Computed values

Compound  Symmetry  System  measured  Functional  Remark  Result
Al3PAs2  I-4m2  -  -  PBEsol  -  static dielectric constant ε0 11
Cd4Zn2Se3STe2  C2  -  -  HSE06  -  computed band gap Eg 1.4 eV
alpha-PbO2-type SnO2  Pbcn  -  SnO2 (rutile, P42/mnm): highest zone-centre phonon = 779.5 cm⁻¹ (powder, 80 K, Raman spectroscopy)  LDA  without LO-TO splitting  highest Γ-point phonon frequency 744 cm-1
Ag2Cu3Al3  R32  -  -  LDA  -  formation energy -0.1 eV per atom
Li2PdF3Cl  Amm2  -  -  WC  -  formation energy -1.8 eV per atom
MgCdTe2  P-4m2  -1.5% equibiaxial strain in (001)  -  PBEsol  -  volume 33 Å³/atom
Y2SbO2  I4/mmm  -  -  LDA  -  min. optical phonon freq. at Γ (imag. as negative) 74.64 cm-1
BeO  Pm-3n  under 15 GPa  BeO (P63mc) at ambient pressure: band gap = 10.4 eV  r2SCAN  -  computed band gap Eg 6.0 eV
RbAcTe2  P63/mmc  -  -  HSE06  -  computed band gap Eg 2.6 eV
AgGa2PTe2  I-4m2  -  -  SevenNet-0 (machine-learned potential)  -  formation energy -0.3 eV per atom
CdY2PbO6  R3  -  -  SCAN+rVV10  -  volume 14 Å³/atom
Hf2SnS3Se3  P3m1  -  -  HSE06  -  computed band gap Eg 0.9 eV
MgHgSiGeP4  I-4  -  -  PET-MAD-S 1.6+D3(BJ) (machine-learned potential)  -  formation energy -0.3 eV per atom
MgZnIn  F-43m  -  -  rMS-RPBEl  -  volume 22 Å³/atom
Zr3Au2Ga  P4/mmm  -  -  PET-OMat-S (machine-learned potential)  without LO-TO splitting  highest Γ-point phonon frequency 206 cm-1
TiMo2Se6  P3m1  -  -  LDA  -  near-Fermi-level density of states (DOS, window half-width ≈ 0.2 eV) 0.178 states/eV per atom